Calculations on Fe1 Pt3 (P4/mmm, No. 123) with rVV10 yield a heat of formation of -0.17 eV atom⁻¹. In the lab, Fe1 Pt3 (Pm-3m) shows a formation enthalpy of -82.78 kJ/mol (high-temperature direct synthesis calorimetry).

With LDA, we obtain for S1 Se3 Ti1 Zr1 (P3m1, No. 156) a heat of formation of -1.15 eV atom⁻¹.

With SCAN+rVV10, we obtain for YTiIr2 (P4/mmm) a heat of formation of -0.99 eV atom⁻¹.

Calculations on Ag1 Ni1 Te2 (R-3m, No. 166) with HSE06 (remark: doubtful: it includes the strain energy of another functional's geometry) yield a heat of formation of -0.13 eV atom⁻¹.